[G0W0 from r²SCAN] 6H-silicon carbide (space group P63mc, no. 186), start: r²SCAN: G0W0-corrected r2SCAN minimum direct band gap = 4.46 eV; vs lab value: SiC (3C, F-43m): smallest direct gap 6.0 eV (298 K)
[G0W0 from r²SCAN] Al2BiP (space group I-42d), start: r²SCAN: G0W0-corrected r2SCAN minimum direct band gap = 1.67 eV, smallest vertical gap minus band gap by single-shot GW on r2SCAN orbitals = 0.00 eV
[G0W0 from r²SCAN] rhombohedral Sb14Te13S8 (space group R-3, no. 148), start: r²SCAN: G0W0-corrected r2SCAN minimum direct band gap = 0.49 eV, smallest vertical gap minus band gap by single-shot GW on r2SCAN orbitals = 0.00 eV
[G0W0 from r²SCAN] As4S5 (space group P21/m), start: r²SCAN: G0W0-corrected r2SCAN minimum direct band gap = 3.23 eV, smallest vertical gap minus band gap by single-shot GW on r2SCAN orbitals = 0.27 eV
[G0W0 from r²SCAN] Zn2SnGeP4 (space group I-4), start: r²SCAN: G0W0-corrected r2SCAN minimum direct band gap = 2.01 eV, smallest vertical gap minus band gap by single-shot GW on r2SCAN orbitals = 0.07 eV
[G0W0 from r²SCAN] monoclinic Bi2Si2O7 (space group C2/m, no. 12), start: r²SCAN: G0W0-corrected r2SCAN minimum direct band gap = 4.32 eV, smallest vertical gap minus band gap by single-shot GW on r2SCAN orbitals = 0.06 eV
[G0W0 from r²SCAN] rhombohedral ScIn3Se6 (space group R3, no. 146), start: r²SCAN: G0W0-corrected r2SCAN minimum direct band gap = 1.41 eV, smallest vertical gap minus band gap by single-shot GW on r2SCAN orbitals = 0.12 eV
[G0W0 from r²SCAN] beta-digallium triselenide (space group Cc, no. 9), start: r²SCAN: G0W0-corrected r2SCAN minimum direct band gap = 2.49 eV, smallest vertical gap minus band gap by single-shot GW on r2SCAN orbitals = 0.00 eV; vs lab value: band gap 1.98 eV (β, 300 K, electrical)
[G0W0 from r²SCAN] hexagonal antiperovskite Ba3SbN (space group P63/mmc, no. 194), start: r²SCAN: G0W0-corrected r2SCAN minimum direct band gap = 1.58 eV, smallest vertical gap minus band gap by single-shot GW on r2SCAN orbitals = 0.00 eV
[G0W0 from r²SCAN] wurtzite zinc sulphide, start: r²SCAN: G0W0-corrected r2SCAN minimum direct band gap = 3.77 eV, smallest vertical gap minus band gap by single-shot GW on r2SCAN orbitals = 0.00 eV; vs lab value: band gap 3.91 eV (2H, 2 K, gap at Gamma)
[G0W0 from r²SCAN] orthorhombic Li2SiOS2 (space group Cmc21, no. 36), start: r²SCAN: G0W0-corrected r2SCAN minimum direct band gap = 5.93 eV, smallest vertical gap minus band gap by single-shot GW on r2SCAN orbitals = 0.00 eV
[G0W0 from r²SCAN] sinoite (disilicon dinitride oxide), start: r²SCAN: G0W0-corrected r2SCAN minimum direct band gap = 7.63 eV, smallest vertical gap minus band gap by single-shot GW on r2SCAN orbitals = 0.00 eV
[G0W0 from r²SCAN] wolframite-type scandium niobate (space group P2/c, no. 13), start: r²SCAN: G0W0-corrected r2SCAN minimum direct band gap = 5.52 eV, smallest vertical gap minus band gap by single-shot GW on r2SCAN orbitals = 0.04 eV; vs lab value: band gap 4.8 eV (monoclinic wolframite-type, powder, UV-vis diffuse reflectance)
[G0W0 from r²SCAN] InB3O6 (space group C2), start: r²SCAN: G0W0-corrected r2SCAN minimum direct band gap = 7.12 eV, smallest vertical gap minus band gap by single-shot GW on r2SCAN orbitals = 0.36 eV
[G0W0 from r²SCAN] zircon-type ScPO4 (space group I41/amd), start: r²SCAN: G0W0-corrected r2SCAN minimum direct band gap = 8.29 eV, smallest vertical gap minus band gap by single-shot GW on r2SCAN orbitals = 0.27 eV
[G0W0 from r²SCAN] triclinic zinc molybdate, start: r²SCAN: G0W0-corrected r2SCAN minimum direct band gap = 6.23 eV, smallest vertical gap minus band gap by single-shot GW on r2SCAN orbitals = 0.04 eV; vs lab value: optical gap 3.96 eV (roughly, as the cut-off of a 2 mm thickness, at an unstated temperature, by optical transmission, on a single crystal)